{"compound": "KNaBi2O6", "space_group": "R3", "method": "SevenNet-0 (machine-learned potential)", "C44 [GPa]": 15.00, "Hill-averaged Poisson ratio": 0.306, "longitudinal wave speed cL in a polycrystal [km/s]": 3.683, "vt (polycrystal) [km/s]": 1.947, "θD from the mean sound velocity [K]": 254.1}
{"compound": "ilmenite-type magnesium metagermanate", "space_group": "R-3, No. 148", "method": "PET-OMat-S (machine-learned potential)", "C44 [GPa]": 74.73, "Hill-averaged Poisson ratio": 0.266, "longitudinal wave speed cL in a polycrystal [km/s]": 7.719, "vt (polycrystal) [km/s]": 4.359, "θD from the mean sound velocity [K]": 667.7, "measured": "longitudinal speed of sound 7.97 km/s (ilmenite structure, polycrystal), transverse speed of sound 4.21 km/s (ilmenite structure, polycrystal)"}
{"compound": "AlGaP2", "space_group": "R3m, No. 160", "system": "fixed GaAlAs2 cell", "method": "PET-OMat-S (machine-learned potential)", "C44 [GPa]": 39.14, "Hill-averaged Poisson ratio": 0.122, "longitudinal wave speed cL in a polycrystal [km/s]": 5.986, "vt (polycrystal) [km/s]": 3.927, "θD from the mean sound velocity [K]": 446.0}
{"compound": "fcc platinum", "method": "DFT (r2SCAN)", "C44 [GPa]": 60.64, "Hill-averaged Poisson ratio": 0.408, "longitudinal wave speed cL in a polycrystal [km/s]": 4.028, "vt (polycrystal) [km/s]": 1.590, "θD from the mean sound velocity [K]": 216.2, "measured": "C44 73.4 GPa (single crystal, 300 K, inelastic X-ray scattering), Poisson's ratio 0.38 (fcc), longitudinal speed of sound 4.08 km/s (polycrystal), transverse speed of sound 1.67 km/s (298 K), Debye temperature 225 K (average value)"}